Zn2CuAl3 (P-3m1) by PBEsol -> volume 14.7 Å³/atom
Tl2WCl6 (Fm-3m) by LDA -> density of states within about 0.2 eV of the Fermi level 1.125 states/eV per atom
Cd2Mg3S3Se2 (R3m) by PBEsol -> static dielectric constant 8.2
ZrTi4VN6 (R3) by r²SCAN -> resistivity at 300 K 47.7 μΩ cm
MoSe2 (molybdenum diselenide) (P42/mnm) by SCAN -> density of states within about 0.2 eV of the Fermi level 0.639 states/eV per atom
InBSb2 (P-4m2), +2% uniaxial strain along [100] by vdW-DF-cx -> volume 26.3 Å³/atom
paramontroseite VO2 (Pnma) by MACE-MPA-0 (machine-learned potential) (remark: doubtful: it relaxed to a cell whose proportions differ from the given one's by over 8%) -> volume 11.4 Å³/atom [measured: volume 11.21 Å³/atom (diffraction)]
Ti8Mo2CuNi (I4/mmm) by r2SCAN+rVV10 -> formation energy -0.08 eV/atom
ZrSiC2 (P3m1) by PBEsol -> formation energy 0.00 eV/atom
Cd5BeS4Se2 (Pmm2) by PBEsol (remark: doubtful) -> static dielectric constant 10.3
Ta3Ru (P4/mmm) by HSE06 -> lowest optical phonon at the zone centre (negative if imaginary) 121.5 cm⁻¹
LaNiBi (F-43m), +1.2% shear strain between [001] and [110] by HSE06 -> lowest optical phonon at the zone centre (negative if imaginary) 111.7 cm⁻¹
CdSbSe3 (R-3) by r2SCAN+D3(BJ) -> calculated smallest direct gap 1.029 eV
KNa4F5 (R-3m) by PBEsol -> volume 13.5 Å³/atom
PbSe2O6 (P21/c) by PBEsol+D3(BJ) -> volume 15.5 Å³/atom
Sc2Al3Ge (R-3m) by MACE-MPA-0 (machine-learned potential) (remark: without LO-TO splitting) -> highest zone-center phonon 426 cm-1
Cd3Hg2Te5 (R3m) by r²SCAN (remark: doubtful: the gap is so narrow that the bands may be inverted) -> electron effective mass 0.03 m_e
LuHI (R-3m) by BEEF-vdW (remark: doubtful: the average over energy may be far from the value at the Fermi level itself, and can even change the other way) -> density of states within about 0.2 eV of the Fermi level 0.342 states/eV per atom
D022 NbNi3 by MS0 -> volume 11.9 Å³/atom [measured: volume 12.14 Å³/atom (diffraction)]
Fe6Co4NiPd (C2/m) by LDA -> density of states within about 0.4 eV of the Fermi level 1.140 states/eV per atom, spin polarisation near the Fermi level -49.54 %, largest spin moment on one atom 2.582 μB
CuMgAs (P63mc) by HSE06 -> lowest optical phonon at the zone centre (negative if imaginary) 37.59 cm⁻¹
MnCo2Al (Fm-3m), +2.4% biaxial strain in the (111) plane by r²SCAN -> volume 11.8 Å³/atom
Zr6Sn2O (P-3m1) by PBEsol -> volume 19.4 Å³/atom
BiPO4 (bismuth phosphate) (I41/a), on the lattice of BiVO4 by PBEsol -> calculated band gap 3.15 eV [measured: unstrained BiPO4 (phase not stated): optical gap 4.2 eV (Tauc-type extrapolation, hydrothermal powder, UV-Vis diffuse reflectance)]
ScTi2N3 (Immm) by PBEsol -> density of states within about 0.2 eV of the Fermi level 0.341 states/eV per atom, shear modulus (Hill average) 190.3 GPa, Young's modulus (Hill average) 462.2 GPa, Drude plasma energy (mean over directions) 6.184 eV, resistivity times mean free path, ρλ (mean over directions) 8.703 10⁻¹⁶ Ω m², Poisson's ratio (Hill average) 0.214
LuAlTa2O8 (Cmmm) by r2SCAN+rVV10 -> hole mass (harmonic mean over directions) 2.975 m_e
LiSnAs (P63mc) by PET-MAD-S 1.6 (machine-learned potential) -> elastic constant C11 54.51 GPa, elastic constant C12 82.07 GPa, elastic constant C13 1.28 GPa, elastic constant C33 66.10 GPa, elastic constant C44 2.29 GPa
GaAlN2 (R-3m), at 3 GPa by PBEsol -> lowest optical phonon at the zone centre (negative if imaginary) 202.0 cm⁻¹
La3Se2SF3 (R32), on the lattice of Y3Se2SF3 by HSE06 -> calculated band gap 1.90 eV
HfZrTa2V4Ge4 (I4mm) by LDA -> density of states within about 0.4 eV of the Fermi level 0.476 states/eV per atom
ilmenite-type lithium niobate, +1% biaxial strain in the (11-20) plane by CHGNet 0.3.0 (machine-learned potential) -> lowest optical phonon at the zone centre (negative if imaginary) 139.2 cm⁻¹
Nb6AlGa (Pm-3) by SOGGA -> volume 16.7 Å³/atom